{"formula": "AcSi₂P₂N₇(011) surface", "sg": "Pmn2₁", "xc": "r2SCAN", "remark": "may be polar", "surface energy σ [J/m²]": 1.62}
{"formula": "ScNiAl₂(010) surface", "sg": "Cmcm", "xc": "PET-MAD (on structures that it relaxed, not DFT)", "activation energy for dissociative chemisorption of NH₃(g) (ML potential energies and geometries) [eV]": 0.00, "NH₃ dissociation barrier from the adsorbed state, with energies and relaxed structures from a machine-learned interatomic potential [eV]": 0.78}
{"formula": "H|Ge2Si1Ge3|H at −2.5% strain with 15×10¹² electrons per cm²", "xc": "Our DFT code (LDA, rigid bands)", "bandgap Stark shift [meV]": -98}
{"formula": "rock salt lanthanum nitride", "xc": "r2SCAN", "mean atomic volume [Å³ per atom]": 18.7, "expt.": "volume 18.30 Å³/atom (diffraction)"}
{"formula": "HfNF(011) surface", "sg": "Fddd", "xc": "r2SCAN", "ionisation energy [eV]": 6.39}
{"formula": "Ni₂RhCu₃Be₄(001) surface", "sg": "P4/mmm", "xc": "learned potential, on a structure that it relaxed and DFT didn't", "adsorption energy of atomic hydrogen with the structure optimized and evaluated by a machine-learning potential [eV]": -0.31, "adsorption energy of atomic nitrogen with the structure optimized and evaluated by a machine-learning potential [eV]": 0.31, "MLIP adsorption energy difference (H minus N) at MLIP-optimized geometries [eV]": -0.62}
{"formula": "LiPbF₃(101̄0) surface", "sg": "R3m", "xc": "r2SCAN", "surface energy σ [J/m²]": 0.53}
{"formula": "B₄AsP₃", "sg": "P3m1", "xc": "r2SCAN, from the elastic constants", "longitudinal elastic wave velocity of the polycrystalline aggregate [km s⁻¹]": 10.27, "polycrystalline transverse sound velocity [km s⁻¹]": 6.74, "elastic Debye temperature [K]": 954}
{"formula": "InGaS₃", "sg": "P1̄", "xc": "r2SCAN", "ρ [g/cm^3]": 3.90, "signed distance to the hull of all other phases (positive above) [meV/atom]": 19, "E_coh per atom [eV/atom]": 3.60}
{"formula": "K2BeBr4", "sg": "P21/m", "xc": "r2SCAN", "net magnetic moment μ [μ_B/atom]": 0.00}
{"formula": "Zr2N2Te", "sg": "P-3m1", "xc": "r2SCAN", "weighted surface energy of the Wulff shape [J/m²]": 0.75, "equilibrium morphology flatness": 1.17, "Wulff shape elongation": 1, "sphericity of the equilibrium crystal shape": 0.87, "formation energy of a 5 nm nanoparticle [eV/atom]": -1.538}
{"formula": "Rb2PdF4", "sg": "C2/m", "xc": "r2SCAN+rVV10", "net magnetic moment μ [μ_B/atom]": 0.00}
{"formula": "Ge:Ga (60 nm, 4×10¹⁹ cm⁻³) on Ge:P (1×10¹⁷ cm⁻³) after 800 °C/0.03 s annealing", "xc": "VASP (LDA)", "active surface dopant concentration N_s [10¹⁹ cm⁻³]": 4.00}
{"formula": "KScCu₂Sn₂", "sg": "R3̄m", "xc": "r2SCAN", "mean atomic volume [Å³ per atom]": 25.2}
{"formula": "Li₂CN₂ (lithium cyanamide)", "sg": "I4/mmm", "xc": "r2SCAN", "weighted surface energy of the Wulff shape [J/m²]": 0.37, "area fraction of the dominant facet family in the Wulff shape [%]": 100, "equilibrium morphology flatness": 1, "Wulff shape elongation": 1.68, "sphericity of the equilibrium crystal shape": 0.80, "formation energy of a 5 nm nanoparticle [eV/atom]": -0.725}
{"formula": "high-k/metal gate stack of TiN, 1.8 nm HfO₂ and 0.7 nm interfacial SiO₂ with 1 Al at the cap plane, 3 atom(s) missing from the O plane and 4 missing from the contact plane", "xc": "PBEsol", "work of separation W_sep [J/m²]": 9.92}
{"formula": "SnTaS₂", "sg": "P6₃/mmc", "xc": "r2SCAN+rVV10", "ΔH_f [eV/atom]": -0.97}
{"formula": "TbNi3CuIn", "sg": "R3m", "case": "(10-11) surface", "xc": "PET-MAD (on structures that it relaxed, not DFT)", "activation energy for dissociative chemisorption of CO(g) (ML potential energies and geometries) [eV]": 0.00, "CO dissociation barrier from the adsorbed state, with energies and relaxed structures from a machine-learned interatomic potential [eV]": 1.31}
{"formula": "Ca3NF3", "sg": "Pm-3m", "xc": "r2SCAN+rVV10", "ρ [g/cm^3]": 2.94, "signed distance to the hull of all other phases (positive above) [meV/atom]": 43, "E_coh per atom [eV/atom]": 5.13}
{"formula": "TiSe₂ (titanium diselenide)", "sg": "P3̄m1", "case": "(0001) surface plane", "xc": "PBE", "surface energy σ [J/m²]": 0.01}
{"formula": "DyPt₂Ge₂(112) surface", "sg": "P4/nmm", "xc": "RPBE", "energy of carbon adsorption with the revised Perdew–Burke–Ernzerhof (RPBE) functional [eV]": 3.35, "RPBE-calculated adsorption energy E_ads for CH₃ [eV]": 0.54, "energy of adsorption of C minus that of CH₃ using the Hammer–Hansen–Nørskov revised PBE (RPBE) functional [eV]": 2.82}
{"formula": "Ni₂Ga₂Ge(0001) surface", "sg": "P3̄m1", "case": "treated as non-magnetic", "xc": "r2SCAN", "surface energy σ [J/m²]": 0.99}
{"formula": "CsRb3F4", "sg": "Pm-3m", "xc": "HSE06", "calculated minimum vertical gap between the valence and conduction bands [eV]": 7.11}
{"formula": "Li₂Ca₃S₄", "sg": "R3̄m", "xc": "HSE06", "calculated band gap [eV]": 3.77}